CaCoF4 (space group I41/a), (001) surface, 10.9 Å film by HSEsol → ionisation energy 7.47 eV
NaMgSb(100) (space group P4/nmm, No. 129), 11.5 Å slab by DFT-PBEsol → ionisation energy 4.18 eV
K3CrH6(110) (space group Fm-3m, No. 225), 11.9 Å slab by BLYP → ionisation energy 3.01 eV
LuInI6 (space group C2, No. 5), two-dimensional (2D) nanosheet, 2-layer slab by DFT (LDA) → ionisation energy 6.61 eV
CdO(111) (space group Pm-3n, No. 223), 3.6 Å slab by BLYP → ionisation energy 5.54 eV
Pt3S2Te4, two-dimensional (2D) nanosheet by DFT-HSE06 → ionisation energy 5.03 eV
MgPb4Se5(100) (space group C2/m, No. 12), 12.2 Å slab by vdW-DF-C09 → ionisation energy 4.40 eV
KCl2(010) (space group C2/m, No. 12), 8.7 Å slab by DFT-r2SCAN → ionisation energy 6.22 eV
SrCuBi(11-20) (space group R3m, No. 160), 6.9 Å slab by DFT-r2SCAN → ionisation energy 3.66 eV
PbBi2S4 (space group R-3m, No. 166), two-dimensional (2D) nanosheet, 1L by DFT (LDA) → ionisation energy 6.46 eV
SrTiO3(010) (space group P21/m, No. 11), 7.7 Å slab by DFT-r2SCAN → ionisation energy 5.55 eV [experiment: SrTiO3 (cubic perovskite, Pm-3m): ionisation energy 7.5 eV ((001) face, photoelectron spectroscopy)]
YFeF6(001) (space group Fm-3m, No. 225), 8.2 Å slab by r²SCAN+rVV10 → ionisation energy 8.42 eV
Li3TaO4(010) (space group C2/m, No. 12), 6.1 Å slab by DFT-HSE06 → ionisation energy 7.86 eV
Ga3NAsSb (space group Cm), (010) surface, 3.8 Å film by DFT-PBEsol → ionisation energy 5.31 eV
NaCdAs (space group Pnma), (001) surface, 8.0 Å film by DFT-r2SCAN → ionisation energy 3.23 eV
CuAsO4(110) (space group I41md, No. 109), 9.0 Å slab by rSCAN → ionisation energy 7.89 eV
double perovskite CaHe2ZrF6(110), 6.0 Å slab by DFT-r2SCAN → ionisation energy 9.49 eV
hexagonal diamond Si(10-11) (space group P63/mmc, No. 194), 7.3 Å thick hydrogen-passivated film by DFT-HSE06 → ionisation energy 5.16 eV
alpha-SnSe (space group Pnma, No. 62), two-dimensional (2D) nanosheet, 2-layer slab by DFT (LDA) → ionisation energy 4.76 eV [experiment: SnSe (orthorhombic (GeS-type, Pnma)): ionisation energy 4.92 eV ((100) face, XPS secondary cut-off)]
InMnGaF6(11-20) (space group P312, No. 149), 10.9 Å slab by DFT-HSE06 → ionisation energy 7.09 eV
Al2CO(110) (space group I-42d, No. 122), 9.4 Å slab by GAM → ionisation energy 5.13 eV
TiVO4(110) (space group C2221, No. 20), 9.2 Å slab by DFT-r2SCAN (remark: doubtful: the cells may differ in a second way, such as a distortion that only some of them made, so their differences needn't come from the stated change) → ionisation energy 5.25 eV
RbK2I3 (space group Immm), (010) surface, 10.7 Å film by vdW-DF3-opt1 → ionisation energy 5.74 eV
SnPtO4, germanium replacing tin (Ge(Sn)) in a sheet, 16.7% Ge doping by DFT-r2SCAN → ionisation energy 7.72 eV
AgCuF3(001) (space group Pnma, No. 62), 11.0 Å slab by DFT-r2SCAN (remark: doubtful) → ionisation energy 6.53 eV
K3LaF6(010) (space group C2/m, No. 12), 10.0 Å slab by DFT-PBEsol → ionisation energy 7.34 eV
ordered In0.5Al0.375Ga0.125S0.75Se0.25, two-dimensional (2D) nanosheet by DFT-r2SCAN (remark: doubtful) → ionisation energy 6.55 eV
Zr2N2O(100) (space group C2/m, No. 12), 15.6 Å slab by BLYP → ionisation energy 3.35 eV
YInSe2(11-20) (space group R3m, No. 160), 6.1 Å slab by DFT-PBEsol → ionisation energy 4.40 eV
ordered Cd0.5Hg0.5O(11-20) (space group R-3m, No. 166), 5.2 Å slab by DFT-HSE06 → ionisation energy 6.16 eV
ordered Ba0.5Sr0.5Se0.5Te0.5(11-20) (space group R3m, No. 160), 9.3 Å slab by PBEsol+D3(BJ) → ionisation energy 4.13 eV
TiSnS3Se (space group Pm, No. 6), two-dimensional (2D) nanosheet, 1L by HISS (remark: doubtful: the step to a band edge, which was taken from another method's bands, may not hold here) → ionisation energy 6.82 eV